layered LiCrO2 [R-3m] by DFT (r2SCAN) => lattice constant a 2.919 Å, lattice constant c 14.27 Å, density 4.301 g/cm³, mean distance to the nearest neighbour 2.030 Å, mean distance from Cr to its 6 nearest neighbours 1.996 Å [observed: a = 2.898, c = 14.423 Å]
AlInMgSe<sub>4</sub> [No. 82] by DFT-PBEsol => volume 26.7 Å³ per atom
InScCaMg [No. 216] by AM05 => lowest optical phonon at the zone centre (negative if imaginary) 126.2 cm⁻¹
PdAuZn [I4mm] by DFT (LDA) => volume 14.5 Å³ per atom
Pd<sub>3</sub>NbTa [No. 63] by HSE12s => density of states within about 0.2 eV of the Fermi level 0.482 states/eV per atom
Zn<sub>4</sub>Cu<sub>2</sub>Ag [No. 139], on the lattice of MgCu2Zn4 by DFT (r2SCAN) => mean distance to the nearest neighbour 2.544 Å, mean distance from the Ag site to its 20 nearest neighbours 3.121 Å
GaInScN<sub>3</sub> [No. 156] by DFT-PBEsol => static dielectric constant 46.9
SrBi2O4 [C2/m], -2% uniaxial strain along [001] by rVV10 => lowest optical phonon at the zone centre (negative if imaginary) 38.01 cm⁻¹